DFT results

With DFT-r2SCAN, we obtain for K2PCl5 in I4mm a frequency of the lowest Γ-point optical mode (negative values denote imaginary frequencies) of 45.79 cm⁻¹, a relative permittivity ε<sub>r</sub> (electronic contribution, averaged over directions) of 2.944, a directionally averaged long-wavelength refractive index of 1.716 and a birefringence (n<sub>e</sub> − n<sub>o</sub>) of -0.193.
With DFT-r2SCAN, we obtain for AlIn<sub>3</sub>N<sub>4</sub> in R3m a computed VBM–CBM gap of 0.43 eV.
Calculations on Zn<sub>7</sub>HgS<sub>6</sub>Te<sub>2</sub> in P3m1 (+2% isotropic strain within the (0001) plane) with GW (G0W0@r²SCAN) yield a computed direct band gap of 1.281 eV.
Calculations on Cd<sub>4</sub>Mg<sub>2</sub>S<sub>3</sub>Se<sub>3</sub> in Cm (lattice fixed to that of Mg<sub>2</sub>Pb<sub>4</sub>S<sub>3</sub>Se<sub>3</sub>) with DFT-r2SCAN (remark: without LO-TO splitting) yield a highest-frequency Γ mode without LO–TO splitting of 306 cm⁻¹.
Calculations on V<sub>2</sub>HgO<sub>6</sub> in Amm2 with SOGGA yield a CBM effective mass of 1.06 m_e.
Calculations on ZnBa<sub>2</sub>NAs in P2<sub>1</sub>/m with DFT-r2SCAN yield an E<sub>form</sub> of -0.94 eV/atom.
Calculations on Sc<sub>2</sub>RbCl<sub>7</sub> in Cmmm with DFT (LDA) yield a volume of 24.5 Å^3/atom.
Calculations on Na<sub>4</sub>K<sub>3</sub>RbS<sub>4</sub> in I4mm with DFT-HSE06 yield a computed direct band gap of 3.524 eV.
Calculations on W<sub>4</sub>InScCu<sub>2</sub>O<sub>16</sub> in C2 with DFT-r2SCAN yield an E<sub>form</sub> of -2.22 eV/atom.
With DFT-PBEsol, we obtain for TiLi<sub>2</sub>F<sub>6</sub> in P-31m a volume of 10.2 Å^3/atom. In experiments on TiLi2F6 (P42/mnm), the volume is 10.64 Å³/atom (diffraction).
With HISS, we obtain for TiTaSi in P4/nmm a density of states N(E) averaged over approximately E<sub>F</sub> ± 0.2 eV of 0.396 states/eV per atom.
Calculations on hcp Ni in P63/mmc with DFT-PBEsol yield a net magnetization of 0.62 Bohr magnetons per atom. In experiments on Ni (fcc, Fm-3m), the saturation moment per atom is 0.6 μB.
Calculations on ZnPb<sub>3</sub>Se<sub>4</sub> in P4/mmm with GFN1-xTB (tight binding) (remark: without LO-TO splitting) yield a highest-frequency Γ mode without LO–TO splitting of 172 cm⁻¹.
Calculations on AlIn<sub>4</sub>AsN<sub>2</sub>Sb<sub>2</sub> in Cm with GAM yield a density of states N(E) averaged over approximately E<sub>F</sub> ± 0.4 eV of 0.145 states/eV per atom.
With DFT-PBEsol, we obtain for PbIn<sub>2</sub>CdCl<sub>6</sub> in R3 an elastic stiffness c13 of 20.23 GPa, an elastic stiffness c33 of 22.47 GPa, an elastic stiffness c44 of 8.28 GPa, a Poisson's ratio (Voigt–Reuss–Hill average) of 0.391, a longitudinal sound velocity v<sub>l</sub> (polycrystalline) of 2.750 km/s and a transverse wave speed c<sub>T</sub> in a polycrystalline solid of 1.165 km/s.
With DFT-PBEsol, we obtain for TiV2Cu in F-43m a volume of 13.3 Å^3/atom.